DFT results

With PBEsol, we obtain for TaWMo2C4 (P-6m2) (-3% [1-100] uniaxial strain) an average volume per atom of 12.0 Å^3/atom.
With PBEsol, we obtain for a two-dimensional (2D) nanosheet of ordered W0.5Mo0.5S2 a theoretical bandgap of 1.82 eV.
With GW (G0W0@PBEsol), we obtain for PbSiC2 (P3m1) a theoretical bandgap of 1.34 eV.
Calculations on Pt3PdGe2Si2 (Pm) (+1.6% strain along the [001] axis, no transverse cell relaxation) with LDA yield a density of states N(E) averaged over approximately E_F ± 0.2 eV of 0.271 states/eV per atom.
With HSE06@PBE, we obtain for a sheet of BiSb3Se4Te2 a conduction band minimum below the vacuum level of 4.59 eV.
With PBE+D3(BJ), we obtain for MoSSe (P-6m2) (at p = 2 GPa) a theoretical bandgap of 0.60 eV. In the lab, MoSSe (Janus 1H monolayer, P3m1) shows an optical gap of 1.75 eV (monolayer, 77 K, photoluminescence).
With PET-OMat-S (machine-learned potential), we obtain for CoNi3Si2 (P-3m1) a lowest zone-centre optic mode frequency (negative when imaginary) of 138.0 1/cm.
Calculations on TaCd3 (Pm-3m) (under biaxial strain of +1% in the (001) plane) with PBEsol yield a theoretical bandgap of 0.00 eV.
With PBE, we obtain for Ba2MnHgS4 (P4/mmm) (shear strain of +3% between the [100] and [001] directions) a magnetic moment per atom of 0.53 μB per atom.
With r²SCAN, we obtain for K3FeF6 (Fm-3m) (remark: doubtful) a hole eff. mass (directional harmonic avg.) of 2.806 m0.
Calculations on Li2TaAsO6 (R3) with PBE yield a hole eff. mass (directional harmonic avg.) of 2.242 m0.
Calculations on Au (gold) (Im-3m) with PBE (remark: doubtful) yield a density of states N(E) averaged over approximately E_F ± 0.2 eV of 0.287 states/eV per atom.